How well do first-principles methods describe Gd2(BO3)F3 (P21/c)?

Volume: calculated: r²SCAN 11.82 Å³/atom | measured: 11.89 Å³/atom (diffraction)